According to r2SCAN+SOC, TaCuSi2 in P4/nmm has a volume per atom of 14 Å^3/atom.

According to vdW-DF-C09, CsNaHgSe2 in I-4m2 has a volume per atom of 29 Å^3/atom.

According to SevenNet-l3i5 (machine-learned potential), Rb2PdF5 in P4/mmm has a volume per atom of 21 Å^3/atom.

According to MACE-MPA-0 (machine-learned potential), VNb5 in Cmmm (under 7.5 GPa pressure) has a volume per atom of 17 Å^3/atom.

At the DFT (r2SCAN) level, KSrCO3F in P-6m2 (-3% isotropic strain within the (0001) plane) shows a volume per atom of 15 Å^3/atom. As measured, unstrained KSrCO3F (P-6m2) has a volume of 16.07 Å³/atom (293 K, diffraction).

According to hybrid DFT (HSE06), HgSiF6 (mercury(II) hexafluorosilicate) in R-3 has a volume per atom of 14 Å^3/atom.

According to DFT-LDA, GaAl2P3 in P3m1 (at 1.5 GPa) has a volume per atom of 20 Å^3/atom.

At the DFT (PBEsol) level, Mg3VRh4 in P4/mmm shows a volume per atom of 14 Å^3/atom.

At the HISS level, SbSO in I4/mmm (-1% uniaxial strain along [110]) shows a volume per atom of 17 Å^3/atom.

According to AM05, MgCa3O4 in P-43m has a volume per atom of 16 Å^3/atom.

At the PET-MAD-S 1.6 (machine-learned potential) level, Mg4ZrAg in P4/mmm shows a volume per atom of 21 Å^3/atom.

At the SevenNet-l3i5 (machine-learned potential) level, Sr2AsCl in R-3m shows a volume per atom of 32 Å^3/atom.

According to r2SCAN+D3(BJ), rhombohedral arsenic telluride has a volume per atom of 28 Å^3/atom. Experimentally, As2Te3 (C2/m) has a volume of 28.35 Å³/atom (300 K, diffraction).

According to HISS, Ca2Al3 in Immm has a volume per atom of 25 Å^3/atom.

At the hybrid DFT (HSE06) level, InGa3NSb3 in Cm shows a volume per atom of 23 Å^3/atom.

At the hybrid DFT (HSE06) level, MgSc2Pd3 in P4/mmm (at 2.5 GPa) shows a volume per atom of 17 Å^3/atom.

According to PET-OMAD-S+D3(BJ) (machine-learned potential), Hf2SnS2Se4 in P3m1 (-1.5% isotropic strain within the (0001) plane) has a volume per atom of 22 Å^3/atom.

According to DFT (r2SCAN), Rb2MgSiS4 in I-42m has a volume per atom of 26 Å^3/atom.

At the DFT (PBEsol) level, Ti3Cu4Ga2 in P-62m shows a volume per atom of 14 Å^3/atom.

According to HISS, KNS3 in R3m has a volume per atom of 26 Å^3/atom.

At the vdW-DF3-opt2 level, TiNbV4 in F-43m shows a volume per atom of 15 Å^3/atom.

According to SevenNet-0+D3(BJ) (machine-learned potential), AcScSO6 in P312 has a volume per atom of 13 Å^3/atom.

At the BEEF-vdW level, Mo2TiTe6 in R-3 shows a volume per atom of 28 Å^3/atom.

According to hybrid DFT (HSE06), MgCuAl in Imma (under 5 GPa pressure) has a volume per atom of 15 Å^3/atom.

At the vdW-DF2 level, W2S3Te in P3m1 shows a volume per atom of 22 Å^3/atom.

According to DFT (PBEsol), La2PtNiB2N2 in P-4m2 has a volume per atom of 13 Å^3/atom.

At the DFT (r2SCAN) level, epsilon-tricobalt nitride (+0.75% uniaxial deformation along [0001]) shows a volume per atom of 10 Å^3/atom.

At the DFT (r2SCAN) level, AlNbO4 in I-4m2 (+2% biaxial strain in the (001) plane) shows a volume per atom of 12 Å^3/atom.

According to DFT-LDA, Ti3InZn2 in P4/mmm has a volume per atom of 15 Å^3/atom.

According to DFT (r2SCAN), ordered KNa0.5Li0.5S0.5Se0.5 in Pmm2 has a volume per atom of 25 Å^3/atom.

According to hybrid DFT (HSE06), InB6P7 in Imm2 has a volume per atom of 13 Å^3/atom.

According to DFT (PBEsol), HfTaV in Imma has a volume per atom of 18 Å^3/atom.